Crystal  Space group  System  measured  Method  Result
Li2RbSeTeTl  #25  3 + 3 superlattice  -  PBEsol  mean separation ⟨d⟩ between selenium and its 4 closest neighbors 2.596 Å
CuNiO2  P-4m2  2 + 2 superlattice  -  MACE-MPA-0 (machine-learned potential)  Voigt–Reuss–Hill shear modulus 32.65 GPa; E_Hill 89.12 GPa; Poisson's ratio (Voigt–Reuss–Hill average) 0.365
ditantalum silicide  #140  -  -  r²SCAN  volume per atom 16.0 Å3/atom
Rh6SbTa  #123  1 + 1 superlattice  -  HSE06  Θ_D (elastic) 442.6 K
PbAt2  -  sheet, two layers, turned 180°, At over a deeper At  -  rev-vdW-DF2  binding energy per unit area between the two layers 0.200 J/m^2
NbPd3  #59  -  NbPd3 (I4/mmm): volume = 14.90 Å³/atom (diffraction)  r²SCAN  volume per atom 15.3 Å3/atom
Al4LuNi2Sc  #38  1 + 1 superlattice  -  r²SCAN  density 5.679 g/cm³; average nearest-neighbour interatomic distance 2.490 Å; length of lattice vector a 6.716 Å; cell parameter along the b axis 4.003 Å; lattice parameter c 9.684 Å; mean separation ⟨d⟩ between scandium and its 13 closest neighbors 3.014 Å
Zn4S2TeSe  I-4  1 + 1 superlattice  -  Stillinger-Weber (force field)  volume per atom 22.8 Å3/atom
HfZrB4  P6/mmm  1 + 1 superlattice  HfZrB4 (alloy, P6/mmm): Young's modulus = 528.2 GPa (98% dense, micro-indentation)  optB88-vdW  density of states N(E) averaged over approximately E_F ± 0.4 eV 0.104 states/eV per atom; Voigt–Reuss–Hill shear modulus 231.0 GPa; E_Hill 527.1 GPa; elastic tensor component C11 569.7 GPa; elastic tensor component C12 65.75 GPa; elastic tensor component C13 124.8 GPa
BiCoGa2La  #123  -  -  PBEsol  elastic tensor component C33 126.7 GPa; elastic tensor component C44 22.08 GPa; max. Γ phonon freq. (computed cell) 306.0 cm-1; Poisson's ratio (Voigt–Reuss–Hill average) 0.318; polycrystalline longitudinal sound velocity 3.769 km s⁻¹; polycrystalline shear wave velocity 1.949 km s⁻¹
AgAuIn4  P-6m2  1 + 1 superlattice  -  optB88-vdW  density of states N(E) averaged over approximately E_F ± 0.4 eV 0.382 states/eV per atom
Au2FrKTe2  #164  -  -  PBEsol  Voigt–Reuss–Hill shear modulus 14.22 GPa; E_Hill 37.13 GPa; elastic tensor component C11 79.30 GPa; elastic tensor component C12 50.27 GPa; elastic tensor component C13 11.63 GPa; elastic tensor component C33 31.40 GPa
Mn2NiPdAl4  Pmmm  2 + 2 superlattice  -  PBEsol+DMFT  largest lasting magnetic moment of any d shell in the paramagnetic regime 2.211 μ_B; maximum equal-time d-shell moment 2.725 μ_B
Co8Cu2TaW  #115  2 + 2 superlattice  -  PBEsol  volume per atom 11.3 Å3/atom
CoPt2W  #40  -  -  HSE06  density of states N(E) averaged over approximately E_F ± 0.4 eV 0.455 states/eV per atom; spin polarization near the Fermi level 14.74 %; largest atomic spin magnetic moment 2.171 μ_B
InS3Sc3Se3  #146  1 + 1 superlattice  -  HSE06  volume per atom 23.0 Å3/atom